DFT results

crystal; space group; system; method; remark; result; experiment
HfZr2N3; Immm; (001) surface, t_film = 4.8 Å; PBEsol; -; surface energy per unit area 2.91 J/m²; -
MgZn7O8; P3m1; -; PBE; -; "calculated widest band gap in the vicinity of the Fermi level 1.183 eV; calculated energy gap between occupied and unoccupied states 1.183 eV"; -
LuFeAlO4; Cm; -; r2SCAN; -; total magnetic moment per atom 0.57 μ_B/atom; -
ReRu3; P63/mmc; (0001) surface, 6.5 Å film; RPBE; -; work function φ 4.50 eV; -
AgTlSe; Pnma; Sb at the Se position, sublattice concentration 1/8; LDA; doubtful: it includes the strain energy of another functional's geometry; ΔE_sub 1.39 eV; -
AgCuS; Cmcm; -; PBEsol; -; volume per atom 17.8 Å³/atom; volume = 18.00 Å³/atom (diffraction)
SiC; R-3m; -; Tersoff (force field); -; volume per atom 10.7 Å³/atom; SiC (R3m): volume = 10.36 Å³/atom (diffraction)
Li2FCl; P3m1; (11-20) surface, t_film = 10.7 Å; PBE; -; electron affinity χ 1.76 eV; -
A-type Y2O3; -; (0001) surface, t_film = 5.9 Å; r2SCAN; -; E_vac − E_VBM 6.67 eV; -
Cu2GeSe4; I-42m; (101) surface, t_film = 14.3 Å; PBEsol; -; density of states within about 0.2 eV of the Fermi energy 0.658 states/eV per atom; -
MgZn2O3; Cm; Li at the Zn position (site 1 of 4), sublattice concentration 1/12; PBEsol; -; ΔE_sub 0.77 eV; -
1T-PdTe2; -; with +0.8% equibiaxial strain applied parallel to (0001); PBE; -; density of states within about 0.4 eV of the Fermi energy 0.431 states/eV per atom; -